Simulation summary

formula  space group  system  measured  theory  remark  result
monoclinic TaVSe$_{5}$  Pm  -  -  DFT-PBE  -  average distance from the Se site to its first coordination shell 2.629 Å
YAH (YAlO$_{3}$)  -  -  -  DFT-r2SCAN  -  electron effective mass 0.41 mₑ
tetragonal K$_{2}$ClI  P4/mmm  -  -  DFT-r2SCAN  -  lowest zone-center optical phonon frequency (negative if imaginary) 37.31 cm^-1; mean clamped-ion dielectric constant 2.470; mean long-wavelength refractive index 1.572; refractive index difference n$_{e}$ − n$_{o}$ -0.010
cubic AlN  Fm$\bar{3}$m  at p = 10 GPa  AlN (P63mc) at ambient pressure: shear modulus 130.8 GPa, Young's modulus 345 GPa (bulk value)  MACE-MPA-0+D3(BJ) (machine-learned potential)  -  Voigt–Reuss–Hill shear modulus 283.7 GPa; Hill-averaged Young's modulus 648.2 GPa; enthalpy relative to the wurtzite phase -44.01 meV/atom
MgZn7O8  Cm  +1% uniaxial strain along [100]  -  PBE+D3(BJ)  -  hole effective mass (harmonic mean over directions) 0.598 mₑ; strain energy 0.411 meV/atom; uniaxial stress (+ tensile, − compressive) 1.166 GPa
NbP  Pnma  +1.2% biaxial strain in the (100) plane  unstrained NbP (I41md): band gap 0 eV (a metal, no gap)  DFT-PBEsol  -  calculated band gap 0.00 eV
hexagonal LiZnC$_{12}$  P6/mmm  -  -  GFN1-xTB (tight binding)  -  elastic stiffness c33 31.64 GPa; elastic stiffness c44 2.55 GPa; ν (Hill average) 0.250
WMoS2Se2  P-6m2  -  -  PBE+D3(BJ)  -  electron effective mass 0.50 mₑ
Al3PAsSb  P3m1  -  -  DFT (LDA)  -  length of lattice vector a 4.053 Å; c lattice constant 9.971 Å; theoretical density 3.613 g/cc; average nearest-neighbour interatomic distance 2.436 Å
hexagonal K$_{2}$PbZnAs$_{2}$  P$\bar{6}$m2  -  -  DFT-PBEsol  doubtful  DOS within ~0.2 eV of E$_{F}$ 0.380 states/eV per atom
orthorhombic YSc$_{4}$GaN$_{6}$  Cmmm  -0.8% (010) biaxial strain  -  DFT-r2SCAN  -  mean atomic volume 11.6 A^3/atom
tetragonal Sr$_{2}$SbH  P4/mmm  -  -  SevenNet-l3i5 (machine-learned potential)  -  Voigt–Reuss–Hill shear modulus 15.77 GPa; Hill-averaged Young's modulus 40.23 GPa; elastic stiffness c11 45.06 GPa; elastic stiffness c12 20.64 GPa; elastic stiffness c13 19.67 GPa; elastic stiffness c33 60.33 GPa
Ag2FeO2  R-3m  -  -  DFT-PBE  -  net magnetic moment μ 0.26 μ_B/atom
tetragonal ScInO$_{3}$  I4/mcm  -  -  PET-OMat-S (machine-learned potential)  -  mean atomic volume 13.1 A^3/atom
ScInN2  R-3m  -  -  RPBE  doubtful: it includes the strain energy of another functional's geometry  ΔE$_{f}$ -0.80 eV atom⁻¹
cubic Au$_{3}$NbSe$_{4}$  P$\bar{4}$3m  -  -  DFT-PBEsol  -  hole effective mass (harmonic mean over directions) 0.466 mₑ; Voigt–Reuss–Hill shear modulus 15.11 GPa; Hill-averaged Young's modulus 39.67 GPa; elastic stiffness c11 66.27 GPa; elastic stiffness c12 19.90 GPa
HfPtS2Se2  Pm  -  -  PBE+D3(BJ)  -  lowest zone-center optical phonon frequency (negative if imaginary) 75.30 cm^-1
tetragonal Li$_{2}$BaTa$_{2}$O$_{7}$  I4/mmm  -  -  vdW-DF-cx  -  hole effective mass (harmonic mean over directions) 1.401 mₑ
orthorhombic Mo$_{3}$WSi$_{8}$  Immm  +0.5% (010) biaxial strain  -  DFT-r2SCAN  -  DOS within ~0.4 eV of E$_{F}$ 0.091 states/eV per atom; strain energy 0.977 meV/atom; mean biaxial stress (tension positive) 2.506 GPa
Ge2ZrHfO6  P4/mmm  -  -  DFT-PBEsol  doubtful: it includes the strain energy of another functional's geometry  ΔE$_{f}$ -2.12 eV atom⁻¹
tetragonal PbTiO$_{3}$  -  -  volume 12.66 Å³/atom (90 K, diffraction)  PET-MAD-S 1.6 (machine-learned potential)  doubtful: it relaxed to a cell whose proportions differ from the given one's by over 8%  mean atomic volume 13.0 A^3/atom
MnZnO2  P3m1  -  -  rigid-ion Morse (force field)  not the ground state  Voigt–Reuss–Hill shear modulus 26.63 GPa; Hill-averaged Young's modulus 74.05 GPa; elastic stiffness c11 155.7 GPa; elastic stiffness c12 103.7 GPa; elastic stiffness c13 94.27 GPa; elastic stiffness c33 126.9 GPa
trigonal W$_{2}$Mo$_{2}$S$_{7}$Se  P3m1  +1% (0001) biaxial strain  -  DFT-PBEsol  -  hole effective mass (harmonic mean over directions) 0.777 mₑ
monoclinic Al$_{2}$Ga$_{2}$P$_{3}$As  Pm  [100] axis strained uniaxially by +0.8%  -  DFT-PBE  -  hole effective mass (harmonic mean over directions) 0.284 mₑ; strain energy 0.659 meV/atom; uniaxial stress (+ tensile, − compressive) 1.204 GPa
1T-PtSe$_{2}$  P$\bar{3}$m1  -1% (0001) biaxial strain  -  optB88-vdW  doubtful: it relaxed to a cell whose proportions differ from the given one's by over 8%  DOS within ~0.2 eV of E$_{F}$ 0.124 states/eV per atom; strain energy 1.703 meV/atom; mean biaxial stress (tension positive) -1.483 GPa
SrCdAsCl  Pmm2  -  -  PBE+D3(BJ)  -  mean atomic volume 26.2 A^3/atom
monoclinic ZrPtS$_{4}$  P2/m  -  -  PBE+D3(BJ)  -  mean atomic volume 19.6 A^3/atom
rhombohedral PbSiBi$_{2}$  R3m  -  -  DFT (LDA)  -  DOS within ~0.2 eV of E$_{F}$ 0.478 states/eV per atom; Fermi-surface average of v$_{F}$ 6.649 10⁵ m/s
tetragonal TiTaMo$_{6}$  P4/mmm  at p = 1.5 GPa  -  DFT (LDA)  -  DOS within ~0.2 eV of E$_{F}$ 0.581 states/eV per atom
orthorhombic BaTiO$_{3}$  Amm2  -2.4% biaxial (001) strain at constant perpendicular cell length  -  PET-MAD-S 1.6+D3(BJ) (machine-learned potential)  -  strain energy 18.12 meV/atom; mean biaxial stress (tension positive) -10.09 GPa
HfSi7C8  P3m1  -  -  DFT-PBE  -  lowest zone-center optical phonon frequency (negative if imaginary) -28.06 cm^-1
rhombohedral GaScO$_{3}$  R3m  -  -  GW (G₀W₀@PBE)  -  calculated band gap 3.41 eV